DFT results

Q: What does CHGNet 0.3.0 (machine-learned potential) give for NiFeO2 (C2/m) (-1.5% uniaxial strain parallel to [010]) (remark: doubtful: it relaxed to a cell whose proportions differ from the given one's by over 8%)?
A: The energy relative to the unstrained structure is 0.743 meV per atom and the σ (uniaxial, tension positive) is -1.643 GPa.

Q: What does PBE+D3(BJ) give for TiHfBr5Cl3 (P1) ((001) biaxial strain, ε = -1.5%)?
A: The atomic volume is 29 Å³ per atom.

Task: estimate the GGA-PBE result for L12 Zn3Nb (Pm-3m).
Answer: atomic volume 15 Å³ per atom
When Zn3Nb (Pm-3m) is measured, the volume is 15.22 Å³/atom (diffraction).

Task: estimate the WC result for a two-dimensional (2D) nanosheet of SnVSe4 (-1% in-plane uniaxial strain perpendicular to the shortest lattice vector) (remark: doubtful).
Answer: magnetization M 0.1 μB/atom

Task: estimate the PW91 result for cubic antiperovskite Ca3SbN (-1% uniaxial strain parallel to [110]).
Answer: calculated minimum direct band gap 0.398 eV

Task: estimate the RPBE+D3 result for Cs4ClBr3 (Cmmm) (-1% biaxial strain in the (001) plane).
Answer: calculated minimum direct band gap 4.727 eV

Task: estimate the GGA-PBE result for RuSi2 (Fm-3m).
Answer: lowest Γ-point phonon frequency excluding acoustic modes (imaginary reported as negative) 247.7 1/cm

Task: estimate the PBE+D4 result for AlGaO3 (R3m) ((0001) biaxial strain, ε = -1%).
Answer: atomic volume 10 Å³ per atom

Task: estimate the GGA-PBE result for Ta4NbC5 (R-3m) (-0.5% biaxial strain in the (0001) plane).
Answer: DOS within ~0.2 eV of EF 0.351 states/eV per atom, energy relative to the unstrained structure 1.086 meV per atom and ⟨σ∥⟩ (tension positive) -3.060 GPa

Task: estimate the EAM (force field) result for Co6MoTi (P-6m2) (remark: without LO-TO splitting).
Answer: highest-frequency Γ mode without LO–TO splitting 320 1/cm

Task: estimate the GFN1-xTB (tight binding) result for CaF2-type cobalt disilicide (at a pressure of 5 GPa) (remark: without LO-TO splitting).
Answer: highest-frequency Γ mode without LO–TO splitting 361 1/cm

Q: What does optB88-vdW give for SnPbSTe (P4/mmm) (remark: without LO-TO splitting)?
A: The highest-frequency Γ mode without LO–TO splitting is 92 1/cm.

Task: estimate the HSE06@PBE result for gamma-tungstia.
Answer: calculated minimum direct band gap 2.952 eV
Measurements on it find a smallest direct gap of 3.5 eV (direct optical gap, photoelectrochemical).

Q: What does DFT-LDA give for Sm2YCdZn4 (R-3m) (-3% uniaxial strain along [0001])?
A: The DOS within ~0.2 eV of EF is 2.386 states/eV per atom, the spin polarization near the Fermi level is 76.83 %, the maximum spin magnetic moment on a single atom is 5.445 μ_B, the energy relative to the unstrained structure is 6.710 meV per atom and the σ (uniaxial, tension positive) is -3.734 GPa.

Q: What does GGA-PBEsol give for K3GaO3 (C2/m)?
A: The atomic volume is 18 Å³ per atom.

Task: estimate the GGA-PBE result for Zn2ScAl3O8 (R-3m).
Answer: E_f -2.7 eV per atom

Q: What does HSE06 hybrid DFT give for Al2Ga3As4Sb (R3m) ((0001) biaxial strain, ε = +1.6%)?
A: The calculated minimum direct band gap is 0.555 eV.

Task: estimate the GLLB-SC result for Ruddlesden-Popper distrontium stannate (I4/mmm).
Answer: calculated bandgap energy 5.5 eV
Measurements on Sr2SnO4 (Cmce) find an optical gap of 4.6 eV (roughly, at an unstated temperature, by optical absorption).

Task: estimate the PET-OMAD-S (machine-learned potential) result for Pb3CGe2 (I-4m2).
Answer: bulk modulus 48 GPa

Task: estimate the GGA-PBEsol result for HfTi3O8 (C222) (-3% biaxial strain in the (001) plane) (remark: doubtful).
Answer: directionally averaged hole effective mass (harmonic mean) 2.160 m₀

Task: estimate the PW91 result for MoNb (Cmmm).
Answer: electronic density of states at the Fermi level N(EF) 0.606 states/eV per atom and average Fermi velocity 7.880 10⁵ m/s

Q: What does PBEsol+D3 give for Zn4S3O (Cm)?
A: The atomic volume is 17 Å³ per atom.

Q: What does PW91 give for rock-salt TiN (Fm-3m) (remark: without LO-TO splitting)?
A: The highest-frequency Γ mode without LO–TO splitting is 505 1/cm.

Task: estimate the GGA-PBEsol result for defect chalcopyrite mercury gallium sulfide ((001) biaxial strain, ε = +0.5%).
Answer: energy relative to the unstrained structure 0.108 meV per atom and ⟨σ∥⟩ (tension positive) 0.236 GPa

Q: What does GGA-PBE give for Zr5CoGa3 (P63/mcm)?
A: The E_f is -0.5 eV per atom.

Task: estimate the GFN1-xTB (tight binding) result for SnSi2Ge3 (P3m1) (+2.4% uniaxial strain along [1-100]).
Answer: atomic volume 25 Å³ per atom

Q: What does GGA-PBE give for InAlGa2O6 (R3) ((0001) biaxial strain, ε = -1%)?
A: The energy relative to the unstrained structure is 3.039 meV per atom and the ⟨σ∥⟩ (tension positive) is -4.389 GPa.

Task: estimate the PBE+D3(BJ) result for magnesium zirconium trioxide (P4mm).
Answer: E_f -2.8 eV per atom

Task: estimate the GFN1-xTB (tight binding) result for a sheet of Mo2S3Se (+1% biaxial strain in its plane).
Answer: conduction-band effective mass 0.54 m₀

Q: What does PET-OMat-S (machine-learned potential) give for Pb7S4Se3 (R-3m)?
A: The c44 is 38.59 GPa.

Task: estimate the GGA-PBE result for t-hafnium(IV) oxide (remark: without LO-TO splitting).
Answer: highest-frequency Γ mode without LO–TO splitting 658 1/cm
As measured, HfO2 (P21/c) has a highest zone-centre phonon of 773 cm⁻¹ (Raman scattering).

Q: What does DFT-LDA give for GaBAsSb (P3m1)?
A: The E_f is 0.2 eV per atom.